Computed values

triclinic C20H18F2N2O4 [P-1] was studied in PET-OMat-S+D3(BJ) (machine-learned potential) (remark: without LO-TO splitting), where its highest optical phonon frequency at Γ equals 3165 1/cm.
Within r²SCAN+D3(BJ), simple cubic P (at 5 GPa) is found to have a V/N of 13.6 Å³/atom. Experiment gives P (Cmce) at ambient pressure a volume of 19.03 Å³/atom (293 K, diffraction).
Within evGW@r²SCAN, rhombohedral BiRbCl6 [R-3m] (on the lattice of CsBiCl6) is found to have a calculated min. direct gap of 4.132 eV.
Within DFT (LDA), tetragonal CSe2 [P4_2/mnm] (at 3 GPa) (remark: without LO-TO splitting) is found to have a highest optical phonon frequency at Γ of 1298 1/cm.
Within DFT (LDA), rhombohedral GaY2Sc2As5 [R-3m] (remark: doubtful: it includes the strain energy of another functional's geometry) is found to have a ΔEf of -1.15 eV/atom.
orthorhombic In2CuYb [Cmcm] was studied in MACE-MPA-0 (machine-learned potential), where its ΔEf equals -0.38 eV/atom.
Mg3HfTi2Ag6 [Cmmm] (+2% uniaxial strain along [100], other dimensions held) was studied in DFT-HSE06, where its net magnetization equals 0.28 μ_B/atom.
cubic Fe3As [Pm-3n] was studied in MACE-MPA-0 (machine-learned potential), where its Debye temperature derived from elastic moduli equals 380.4 K.
monoclinic Ge6Si5C5 [Cm] was studied in DFT (LDA), where its electronic density of states near the Fermi level (within about 0.4 eV) equals 0.234 states/eV per atom.
Within SevenNet-l3i5 (machine-learned potential), cubic BiSnAg4 [F-43m] is found to have a polycrystalline shear modulus in the Voigt-Reuss-Hill approximation of 10.95 GPa, a Hill Young's modulus EH of 31.10 GPa, an elastic stiffness c11 of 74.58 GPa, an elastic stiffness c12 of 60.69 GPa, an elastic stiffness c44 of 14.86 GPa and a ν_VRH of 0.421.
monoclinic Y4CNS2 [P2/m] (+0.8% biaxial strain in the (001) plane) was studied in DFT-HSE06, where its electronic density of states near the Fermi level (within about 0.2 eV) equals 0.192 states/eV per atom, its strain energy equals 1.769 meV per atom and its direction-averaged in-plane stress σip (positive for tension) equals 1.986 GPa.
Within DFT (LDA), monoclinic Zn3MgO4 [Pm] is found to have a calculated min. direct gap of 1.271 eV. In experiments on Mg0.25Zn0.75O (alloy, wurtzite, P63mc), the band gap is 3.8 eV (film, 300 K, optical absorption).
Within TPSSh, trigonal Te [P3_121] (+1.2% uniaxial strain along [0001]) is found to have a strain energy of 0.641 meV per atom and a uniaxial tensile stress (negative in compression) of 0.469 GPa.
Within PET-MAD-S 1.6 (machine-learned potential), monoclinic HgSn3Pb2Te6 [C2/m] (remark: without LO-TO splitting) is found to have a highest optical phonon frequency at Γ of 112 1/cm.
tetragonal GaAu2AsSe4 [I-4] was studied in DFT-PBEsol, where its ΔEf equals -0.04 eV/atom.
Li4SiGeS6 [Cm] was studied in vdW-DF-cx, where its calculated min. direct gap equals 1.180 eV.